Compound  Symmetry  System  Method  Remark  Result  expt.
HfPtS2Se2  P2/m  +3.38% shear strain between [001] and [010]  GW (G₀W₀@PBE)  -  calculated energy band gap 1.1 eV  -
SbSI  Pnma  -  LDA  -  calculated energy band gap 1.4 eV  band gap 1.88 eV
tetragonal CrB  I4_1/amd  -0.5% strain applied along the [100] axis  PBEsol  -  lattice parameter c 15.55 Å; density ρ 6.433 g/cm^3; mean nearest-neighbour (NN) spacing 1.951 Å; smallest first-neighbour distance of boron 1.765 Å; longest B–X distance (X = first-shell neighbor) 1.770 Å  unstrained CrB (MoB type (low-temperature modification), I41/amd): a = 2.94, c = 15.72 Å; unstrained CrB (tetragonal, I41/amd): density 6200 kg/m³
TiSiC2  R3m  +1.6% strain applied along the [0001] axis  PBEsol  -  cell volume per atom 12 Å3/atom  -
LaCr2B6  Immm  -  LDA  -  DOS within ~0.2 eV of EF 0.454 states/eV per atom  -
ReIrCu2N6  R-3  pressurized to 4 GPa  optB88-vdW  -  DOS within ~0.2 eV of EF 0.596 states/eV per atom  -
wurtzite CdSe  P63mc  +3% uniaxial strain along [0001], other dimensions held  PBE+D3  without LO-TO splitting  highest-frequency Γ mode without LO–TO splitting 173 cm⁻¹  -
ZnCd5Te6  P31m  -  PBEsol  -  me* 0.06 m0  -